Simulation summary

We ran PET-MAD-S 1.6 (machine-learned potential) on Li2ZnSnSe4 [I-4] (-1% biaxial strain in the (001) plane) and found that its volume is 24.6 Å³ per atom. In experiments on unstrained Li2ZnSnSe4 (Pc), the volume is 24.45 Å³/atom (296 K, diffraction).
We ran DFT-PBE on ZrTaGe2Si2 [C2] and found that its volume is 16.5 Å³ per atom.
When strontia [No. 194] (started as P63/mmc) is calculated with MACE-MPA-0 (machine-learned potential), the volume is 17.5 Å³ per atom. In the lab, SrO (Fm-3m) shows a volume of 17.01 Å³/atom (diffraction).
When Pb2HfTiO6 [P21/c] is calculated with SevenNet-0+D3(BJ) (machine-learned potential), the volume is 13.1 Å³ per atom.
When trigonal Te [P3121] (-2% biaxial strain in the (0001) plane) is calculated with r2SCAN+D4, the volume is 33.7 Å³ per atom. When unstrained Te (P3221) is measured, the volume is 33.77 Å³/atom (diffraction).
We ran DFT (LDA) on IrSi [P213] and found that its volume is 13.1 Å³ per atom. In experiments on IrSi (Pnma), the volume is 13.99 Å³/atom (diffraction).
When iridium germanide (Ir3Ge7) [No. 229] is calculated with DFT (r2SCAN), the volume is 16.5 Å³ per atom.
We ran DFT-PBEsol on V2ZrTiN4 [Pmm2] and found that its volume is 9.6 Å³ per atom.
We ran LAK on B2 cobalt monoaluminide and found that its volume is 11.5 Å³ per atom.
We ran GFN1-xTB (tight binding) on In4GaP3As2 [R3m] (+2.4% biaxial strain in the (0001) plane) and found that its volume is 26.7 Å³ per atom.
When ruthenium nickel tin silicide (RuNiSnSi) [No. 31] (+2.4% biaxial strain in the (100) plane) is calculated with PET-MAD-S 1.6 (machine-learned potential), the volume is 15.9 Å³ per atom.
We ran DFT (r2SCAN) on Sn6SSe3Te2 [No. 12] and found that its volume is 28.5 Å³ per atom.
When the Pt-Ga-Bi compound Pt2GaBi [No. 59] (-3% biaxial strain in the (001) plane) is calculated with DFT-PBEsol, the volume is 19.3 Å³ per atom.
We ran vdW-DF-cx on AgNiPdSn [Amm2] and found that its volume is 15.8 Å³ per atom.
When Ba2TiSnO6 [P4/mmm] (-0.75% biaxial strain in the (110) plane) is calculated with rigid-ion Morse (force field), the volume is 13.3 Å³ per atom.
When zirconium monogermanide [No. 225] is calculated with SCAN, the volume is 20.0 Å³ per atom.